monoclinic zirconium titanium silicide ZrTiSi₂ (#11), +1.6% (001) biaxial strain, out-of-plane dimension fixed
functional: DFT-PBE
density of states within about 0.2 eV of the Fermi level: 0.313 states/eV per atom
energy relative to the unstrained cell: 8.372 meV/atom
mean in-plane stress, positive in tension: 5.097 GPa

fluorite-type Al2Cu (Fm-3m), -3% biaxial strain in the (001) plane
functional: PET-OMAD-S (machine-learned potential)
volume: 15.2 Å³/atom
lab value: unstrained Al2Cu (I4/mcm): volume = 14.96 Å³/atom (diffraction)

Te2SO9 (Cmmm), at 8 GPa
functional: DFT-PBEsol
density of states within about 0.4 eV of the Fermi level: 0.210 states/eV per atom

zirconium tin sulfide ZrSn₂S₆, 2D form
functional: DFT-PBE
electron affinity: 5.85 eV

orthorhombic intermetallic WMoCo₂Al₄ (#25), under biaxial strain of -0.5% in the (001) plane
functional: DFT-PBE
remark: not the ground state
volume: 13.9 Å³/atom

orthorhombic intermetallic MnFeCoNi₅ (#25)
functional: DFT-PBEsol
net moment: 1.29 μB/atom

Bi2O2Se (R-3m)
functional: optB88-vdW
volume: 20.6 Å³/atom
lab value: Bi2O2Se (I4/mmm): volume = 18.49 Å³/atom (diffraction)

Zr3GeO8 (I-42m), -1.6% biaxial strain in the (001) plane
functional: DFT-PBE
calculated smallest direct gap: 4.362 eV

ZrHfTi2O8 (P-1), -2% biaxial strain in the (001) plane
functional: CHGNet 0.3.0 (machine-learned potential)
volume: 11.6 Å³/atom

rhombohedral In₂Al₂O₃S₃ (#146)
functional: MACE-MPA-0 (machine-learned potential)
remark: without LO-TO splitting
top optical phonon: 519 cm-1

orthorhombic intermetallic NiAg₂ (#71)
functional: EAM (force field)
volume: 15.4 Å³/atom

Ti4N4SO (Cm), +1.12% shear strain between [001] and [010]
functional: DFT-PBE
mean electron mass: 1.01 m_e

tsumoite (bismuth monotelluride), under biaxial strain of +1.2% in the (0001) plane
functional: PBE+D3(BJ)
calculated band gap: 0.00 eV

monoclinic yttrium scandium nitride YSc₄N₅ (#12)
functional: PET-OMat-S (machine-learned potential)
bulk modulus: 182 GPa

tetragonal GeSn₃O₄ (#99)
functional: DFT-PBEsol
remark: doubtful: it includes the strain energy of another functional's geometry
energy of formation: -1.22 eV/atom

monoclinic WGeSi (#8), [010] axis strained uniaxially by +1%
functional: DFT-r2SCAN
volume: 14.3 Å³/atom

Cu2PdSn (P21/m), +1% biaxial strain in the (001) plane, other dimensions held
functional: DFT-PBEsol
density of states within about 0.2 eV of the Fermi level: 0.356 states/eV per atom
energy relative to the unstrained cell: 2.515 meV/atom
mean in-plane stress, positive in tension: 2.966 GPa

rhombohedral indium gallium sulfide InGaS₂ (#160)
functional: HSE06@PBE
calculated band gap: 1.65 eV

rhombohedral silver tantalum nitride AgTaN₂ (#166)
functional: DFT-PBEsol
lattice constant a: 3.121 Å
lattice constant c: 17.55 Å
density: 10.66 g/cm³
mean distance to the nearest neighbour: 2.217 Å
lab value: a = 3.141, c = 18.81 Å (powder)

trigonal Al₂NP (#156), sheared by +4.5% between the [0001] and [1-100] axes
functional: DFT-r2SCAN
remark: without LO-TO splitting
top optical phonon: 665 cm-1

TaHfC2 (R-3m)
functional: optB88-vdW
energy of formation: -0.94 eV/atom

monoclinic Y₂SiGeO₇ (#8), [010] axis strained uniaxially by -2%
functional: DFT-PBEsol
volume: 13.4 Å³/atom

trigonal SnPtS₂Se₂ (#156)
functional: DFT-HSE06
calculated band gap: 0.47 eV

In6P5As (C222)
functional: DFT-r2SCAN
calculated band gap: 0.86 eV